PET-MAD-S 1.6 (machine-learned potential) run on TaNb3N4 in P-6m2 finished: elastic constant C44 = 179.0 GPa
DFT (LDA) run on Sc2CN in #123 finished: volume = 11.5 Å³ per atom
r2SCAN+D3(BJ) run on In8Te3Se3S2 in #6 finished: formation energy = -0.58 eV per atom
PET-OMAD-S+D3(BJ) (machine-learned potential) run on K2NiF4-type Ba2ZrO4, uniaxial [110] strain of +3%, laterally clamped finished: energy relative to the unstrained cell = 8.840 meV/atom, uniaxial stress, positive in tension = 5.555 GPa
DFT-PBE run on Fe2RhCo in #123, shear strain of +3.38% between the [100] and [001] directions finished: density of states within about 0.2 eV of the Fermi level = 0.807 states/eV per atom, mean Fermi velocity = 2.932 10⁵ m/s, spin polarisation near the Fermi level = -65.77 %, largest spin moment on one atom = 2.952 μB
PET-MAD-S 1.6 (machine-learned potential) run on rock-salt NbC in Fm-3m finished: volume = 11.4 Å³ per atom [lab value: volume 11.16 Å³/atom (diffraction)]
SevenNet-l3i5+D3(BJ) (machine-learned potential) run on WSeTe in #187 finished: bulk modulus = 49 GPa
SevenNet-l3i5 (machine-learned potential) run on Bi2RuVO6 in #123 finished: volume = 12.4 Å³ per atom
DFT-PBE run on GeSiO4 in #18, under an applied pressure of 8 GPa finished: volume = 8.5 Å³ per atom
SevenNet-0 (machine-learned potential) run on Mg2TlGaI8 in #65 (remark: doubtful: it relaxed to a cell whose proportions differ from the given one's by over 8%; without LO-TO splitting) finished: highest zone-center phonon frequency = 220 cm⁻¹
DFT-PBE run on BiSbSe3, nanosheet, +1.2% equibiaxial in-plane strain finished: ionization potential = 5.80 eV
PET-MAD-S 1.6 (machine-learned potential) run on rock salt PbSe in #225, (001)-plane biaxial strain: +1% finished: lowest optical phonon at the zone centre (negative if imaginary) = 32.87 cm⁻¹
PET-MAD-S 1.6+D3(BJ) (machine-learned potential) run on Sb2SSeI2 in #11 finished: shear modulus (Hill average) = 10.62 GPa, Young's modulus (Hill average) = 27.12 GPa, Poisson's ratio (Hill average) = 0.276
DFT (r2SCAN) run on AuIn2Sn2 in #15, +2.4% uniaxial deformation along [001] (remark: doubtful) finished: energy relative to the unstrained cell = 1.330 meV/atom
hybrid DFT (HSE06) run on GdScO3 in #156 finished: net magnetic moment = 1.40 μB per atom
rev-vdW-DF2 run on PbBr2 in #62, -2% uniaxial deformation along [100] finished: energy relative to the unstrained cell = 1.009 meV/atom, uniaxial stress, positive in tension = -0.398 GPa
PBEsol+D3(BJ) run on InGaSe2 in #187 (remark: doubtful: it includes the strain energy of another functional's geometry) finished: formation energy = -0.44 eV per atom
rSCAN run on Al2PAs in #160 finished: formation energy = -0.70 eV per atom
DFT-PBE run on W2SeTe3, nanosheet, uniaxially strained in-plane by +1.5%, normal to a shortest lattice vector finished: lattice constant a = 3.481 Å, lattice constant b = 6.129 Å, mean distance to the nearest neighbour = 2.648 Å, height between the outermost atoms = 3.686 Å, shortest distance from Se to its first shell of neighbours = 2.562 Å, longest distance from Se to its first shell of neighbours = 2.565 Å
RPBE run on Au2ClI in #166 finished: density of states within about 0.2 eV of the Fermi level = 0.318 states/eV per atom, mean Fermi velocity = 3.636 10⁵ m/s
DFT (LDA) run on Mo2PS2 in #166, under an applied pressure of 6 GPa finished: density of states within about 0.2 eV of the Fermi level = 0.635 states/eV per atom
DFT-PBE run on LiSr3IrO6 in #167 finished: density of states within about 0.4 eV of the Fermi level = 0.360 states/eV per atom, spin polarisation near the Fermi level = -62.37 %, largest spin moment on one atom = 0.821 μB
DFT-PBE run on B20 MnSi, +3% uniaxial deformation along [110] finished: volume = 11.8 Å³ per atom [lab value: unstrained MnSi (P213): volume 11.82 Å³/atom (diffraction)]
AM05 run on RuPdSi4 in #123 finished: volume = 15.2 Å³ per atom